DFT results

| formula | symmetry | case | theory | remark | result | observed |
|---|---|---|---|---|---|---|
| rhombohedral Mg2Hg2ZnS5 | R3m | constrained to the Cd2Hg2ZnS5 lattice | hybrid DFT (HSE06) | - | theoretical Eg^dir 1.396 eV | - |
| orthorhombic In2Ga2AsSb3 | Pmm2 | - | SG4 | - | lowest zone-centre optic mode frequency (negative when imaginary) 32.42 cm⁻¹ | - |
| Pb4CdTe5 | R-3m | - | DFT-LDA | - | lowest zone-centre optic mode frequency (negative when imaginary) 34.71 cm⁻¹ | - |
| orthorhombic BaCu2In | Pmma | - | SevenNet-l3i5 (machine-learned potential) | - | ΔHf -0.15 eV per atom | - |
| orthorhombic HfTeH2 | Pmn21 | - | AM05 | doubtful: it includes the strain energy of another functional's geometry | ΔHf -0.55 eV per atom | - |
| K2Li4PSb | Pmm2 | - | DFT (r2SCAN) | - | volume 24.7 Å^3/atom | - |
| Ca4AsP11 | P1 | - | DFT (r2SCAN) | - | CBM effective mass 0.51 mₑ | - |
| monoclinic LaHSe2 | P21/m | constrained to the LaHS2 lattice | HSE12s | - | theoretical energy gap 2.33 eV | - |
| Co2ZrGe2 | I4/mmm | -0.8% biaxial strain in the (110) plane | hybrid DFT (HSE06) | - | volume 14.0 Å^3/atom | - |
| smithsonite (ZnCO3) | - | at a pressure of 4.5 GPa | DFT (r2SCAN) | - | lowest zone-centre optic mode frequency (negative when imaginary) 156.0 cm⁻¹; lattice thermal conductivity at 300 K, averaged over x, y and z 7.589 W/m·K; κL (⊥ c, 300 K) 7.370 W/m·K; c-axis phonon thermal conductivity κph at T = 300 K 8.026 W/m·K; average lattice thermal conductivity of the isotopically pure crystal at 300 K 7.736 W/m·K | ZnCO3 (R-3c): thermal conductivity 3.31 W/(m K) (polycrystal, 99% dense, 308 K, measured on a machined disk), thermal conductivity 3.47 W/(m K) (polycrystal, 308 K, Birch-type apparatus on machined disks); ZnCO3 (R-3c) at ambient pressure: thermal conductivity 3.43 W/(m K) (polycrystal, 97% dense, 308 K, steady state) |
| tetragonal YScGa2N4 | P4mm | constrained to the YScIn2N4 lattice | hybrid DFT (HSE06) | - | lowest zone-centre optic mode frequency (negative when imaginary) -275.3 cm⁻¹ | - |
| Ga3Al2BP6 | P3m1 | - | hybrid DFT (HSE06) | - | lowest zone-centre optic mode frequency (negative when imaginary) 57.83 cm⁻¹ | - |